* Ti2GaAl3 (Cmmm): PET-OMat-S (machine-learned potential) lowest optical phonon frequency at Γ (imaginary shown as negative) 151.5 cm-1
* CrB-type yttrium monosilicide, (100) in-plane biaxial strain of +3%: HSE06 V/N 22.4 Å³/atom
* tetragonal CaMgPt₂Al (I-4m2): r2SCAN V/N 19.4 Å³/atom
* trigonal Na₃In₃SeS₅ (P31m), at a pressure of 1 GPa: r2SCAN+SOC theoretical band-gap energy 2.37 eV
* orthorhombic Rb₂PdOSe (Imm2), +1.8% [010]/[001] shear strain: RS-DDH theoretical minimum direct band gap 3.204 eV
* B1 table salt, biaxially strained by +2.4% in the (110) plane, cell otherwise fixed: GW (G0W0 from LDA) theoretical minimum direct band gap 7.868 eV; vs experiment: unstrained NaCl (rock-salt, Fm-3m): band gap 8.5 eV (approximate)
* orthorhombic WRuIr₂ (Amm2): PBEsol+DMFT maximum long-time d-shell magnetic moment in the paramagnetic phase 0.000 μB, maximum instantaneous local moment of a d shell 1.525 μB, ratio of the quasiparticle effective mass to the band mass 1.053
* triclinic silver gallium telluride (P1): PBEsol ΔHf -0.14 eV per atom; vs experiment: AgGaTe2 (I-42d): formation enthalpy -119.6 kJ/mol, or -0.3099 eV/atom (298 K, EMF)
* monoclinic Ag₂In₂Te₃Se (C2): PBEsol V/N 31.5 Å³/atom
* 2H-InCuO₂ (P6₃/mmc): PET-OMAD-S+D3(BJ) (machine-learned potential) average lattice thermal conductivity at 300 K 13.17 W/m-K, κL perpendicular to c at 300 K 12.44 W/m-K, c-axis lattice thermal conductivity at 300 K 14.63 W/m-K, direction-averaged lattice contribution to the thermal conductivity at 300 K with every element isotopically pure 13.29 W/m-K
* tetragonal SrRu₂GeAs (I4mm), (001) in-plane biaxial strain of +3%: r2SCAN (remark: without LO-TO splitting) highest Γ-point phonon frequency 255 cm-1
* monoclinic AuIn₂ (C2/c): HSE06 V/N 22.3 Å³/atom; vs experiment: AuIn2 (Fm-3m): volume 22.91 Å³/atom (diffraction)